First-principles data

hexagonal C1 In1 Nb1 Ti1 (P-6m2), Cl at the C position, 1 out of 8 by MACE-MPA-0 (machine-learned potential) -> substitution energy 2.52 eV
monoclinic HfO2 (P21/c), (010) surface, 10.4 Å film by PBE0@PBE -> calculated band gap 4.04 eV; vs observed: bulk HfO2 (P21/c): band gap 5.9 eV
ThCr2Si2-type BaRh2As2 (101) surface, 11.5 Å slab by DFT (r2SCAN) -> surface energy 0.83 J/m2
tetragonal Ga1 In2 (001) surface (I4/mmm), 6.3 Å slab by DFT (PBEsol) -> surface energy 0.49 J/m2
rhombohedral B1 In1 P1 Sb1 (R3m), neutral vacant B site, relative to the pure elements, supercell of 28 atoms by PW91 (remark: doubtful: it includes the strain energy of another functional's geometry) -> formation energy 0.62 eV
monoclinic Mg1 O6 V2 (010) surface (C2/m), 3.5 Å slab by DFT (PBEsol) -> electron affinity 4.90 eV
orthorhombic Hf1 O8 W2 Zr1 (C222) by DFT (PBEsol) -> volume 12.5 Å³/atom
cubic ZrN, C at the N position, x_C = 25% by DFT-LDA -> density of states within about 0.4 eV of the Fermi level 0.292 states/eV per atom
hexagonal H6 La1 O6 Y1 (P-6) by SevenNet-0 (machine-learned potential) (remark: doubtful: the cell and its end members may not have kept one structure) -> energy of mixing from YH3O3 and LaH3O3 in the P63/m structure 8.768 meV/atom
rhombohedral Al1 Ga1 In2 O6 (R3) by HSE06@PBE -> calculated band gap 3.75 eV
orthorhombic Al1 Cu1 Ti2 (110) surface (Pmmm), 4.6 Å slab by rev-vdW-DF2 -> calculated band gap 0.00 eV
hexagonal Cl9 Cr2 Rb3 (P63/mmc), Re at the Cr position, 1 out of 4 by PBEsol+U -> net spin moment of the cell 11.01 μB, largest spin moment on one atom 3.091 μB
GeSe, As substituting for Se in a sheet, under -1% of biaxial strain in its plane, 1 in 16 by DFT (PBE) -> lattice constant a 3.625 Å, height between the outermost atoms 1.667 Å, mean distance from the doped site to its 3 nearest neighbours 2.506 Å, change in area per atom 0.000 %
hexagonal Cs1 In1 O2 (11-20) surface (P63/mmc), 8.5 Å slab by LAK -> calculated smallest direct gap 2.155 eV
monoclinic Al1 As4 Ga4 Sb1 (010) surface (Cm), 4.1 Å slab by DFT (PBEsol) -> electron affinity 3.74 eV
monoclinic La2 Li1 O6 Ta1 (P21/c) by SevenNet-l3i5 (machine-learned potential) -> bulk modulus 100 GPa
HfWO4 (P4/mmm), (101) surface, 5.7 Å film by DFT (PBEsol) -> mean distance to the nearest neighbour 2.077 Å, distance between the film's outermost nuclei 4.334 Å, shortest distance between two atoms 2.008 Å
trigonal Al1 Cu2 Ga1 O4 (P-3m1), Cd at the Ga position, 1 out of 4 by DFT (PBE) -> net spin moment of the cell 1 μB, largest spin moment on one atom 0.092 μB
monoclinic Hg1 P1 Se3 (C2/c) by r2SCAN+D3(BJ) -> volume 25.5 Å³/atom; vs observed: volume 25.06 Å³/atom (diffraction)
orthorhombic Al2 As1 Ga2 P3 (Amm2), neutral P antisite on the As site, supercell size: 32 atoms by DFT (PBEsol) -> mean outward shift of the defect site's first shell of neighbours -0.062 Å, largest shift of a host atom 0.067 Å
ReRu3 (P63/mmc), (0001) surface, 4.3 Å film by DFT (r2SCAN) -> calculated band gap 0.00 eV
Pb3GeSn2 (Imm2), (010) surface, 13.9 Å film by PBE+D3(BJ) -> work function 4.22 eV
monoclinic C1 N5 Zr6 (100) surface (C2/m), 4.9 Å slab by DFT (PBE) -> mean distance to the nearest neighbour 2.234 Å, distance between the film's outermost nuclei 3.121 Å, shortest distance between two atoms 2.207 Å
ilmenite-type LiNbO3 (R-3) by DFT (PBE) -> formation energy -2.56 eV/atom; vs observed: LiNbO3 (hexagonal, R3c): formation enthalpy -1365.2 kJ/mol (298 K)